Simulation summary

DFT (r2SCAN) gives the (001) surface of Sc4TiN4 (I4/m) a surface energy of 1.4 J/m2.

DFT (r2SCAN) predicts that the (10-12) surface of GaW2C (P6_3/mmc) has a work function of 4.2 eV.

hybrid DFT (HSE06) gives AgInSnSe4 (I-4) a complexity factor of the electrons in HSE06 of 1, an electron mass in HSE06, in the lightest direction of 0.16 mₑ, an electron mass in HSE06, in the heaviest direction of 0.24 mₑ, a least vertical distance from the electrons' band to the next, near its edge, in HSE06 of 1.66 eV, an assured complexity factor of the electrons in HSE06 of 1 and an assured density-of-states mass of the electrons in HSE06 of 0.18 mₑ.

AMSET without the carriers' screening of phonons (r2SCAN's bands fitted to HSE06's, with spin-orbit coupling) predicts that Cu2MgSiS4 (Pmn21) has a share of polar phonons in the pure crystal's scattering of holes at 900 K of 96 %, a ratio of the best axis's peak power factor with holes at 900 K by AMSET to the worst axis's at that doping of 3.3, a peak power factor with holes at 900 K by AMSET along the best axis of 15.3 μW/(cm K²), a conductivity with 10¹⁹ holes per cm³ at 900 K by AMSET of 5 S/cm and a mobility with 10¹⁹ holes per cm³ at 900 K by AMSET of 3 cm²/(V s).

Meep, on r2SCAN+rVV10 with the gap of HSE06 predicts that spinel tricobalt tetraselenide (Fd-3m) has a wire-grid extinction ratio at 365 nm of 28.9 dB and a wire-grid transmittance at 365 nm of 65 %.

DD-RSH-CAM with spin-orbit coupling gives barium squarate (I4/mcm) a calculated band gap of 6.0 eV.

HSE06+D3 gives SrBi2Te4 (R-3m) a highest vibration at Γ, without the longitudinal shift, in HSE06 of 157 cm⁻¹, a scattering efficiency of the strongest Raman line above 50 cm⁻¹ in HSE06 of 92144.8 10⁻⁹ per cm and steradian, a share of the strongest Raman line in the spectrum's area, in HSE06 of 43 % and a scattering efficiency of all the Raman lines above 50 cm⁻¹, longitudinal ones aside, in HSE06 of 213014 10⁻⁹ per cm and steradian.

r2SCAN, with independent particles predicts that CoZrScSi2 (C2/m) has a film's extinction coefficient k at 248 nm of 2.05 and a film's refractive index n at 248 nm of 2.29.

DFT (r2SCAN) predicts that CuBSeS (Cc) has a density of 4.99 g/cm³, an energy above competing phases of 35 meV/atom and a cohesive energy of 4.20 eV/atom.

harmonic phonons (r2SCAN+U, with PBEsol+U's Born charges) gives NiO (Fm-3m) (element: O) a lowest optical phonon at Γ (negative if imaginary) by r2SCAN+U of 380 cm⁻¹, a highest phonon at Γ without the LO shift by r2SCAN+U of 395 cm⁻¹, a lowest phonon among the waves that double the cell (negative if imaginary) by r2SCAN+U of 182 cm⁻¹, a most imaginary phonon (negative, or 0 if there is none) by r2SCAN+U of 0 cm⁻¹, a top of the phonon spectrum by r2SCAN+U of 577 cm⁻¹ and a mean phonon frequency by r2SCAN+U of 325 cm⁻¹. In experiments on it, the highest zone-centre phonon is 399 cm⁻¹ (at room temperature, by infrared reflectivity, on a single crystal).

DFT (r2SCAN) predicts that Mn2LaSr3O8 (Amm2) has a volume of 13 Å³/atom.

DD-RSH-CAM gives kyanite (Al2SiO5) a calculated excess of the least direct gap over the band gap by DD-RSH-CAM of 0.12 eV.

r2SCAN+rVV10 gives the (12-30) surface of WSn3O6 (P6_3) (remark: perhaps lowered by a distortion) a surface energy of 0.2 J/m2.

DFT (r2SCAN) gives the (021) surface of MgBi2O5 (Pbca) a surface energy of 0.8 J/m2.

DFT (r2SCAN) gives pyrochlore Mn2Tl2O7 a calculated band gap of 0.0 eV. As measured, it has an optical gap of 1.6 eV (polycrystal, 295 K, interband onset of optical conductivity).

HISS predicts that CuZn2InSe4 (I-42m) has a calculated band gap by HISS of 1.87 eV and a calculated excess of the least direct gap over the band gap by HISS of 0.00 eV.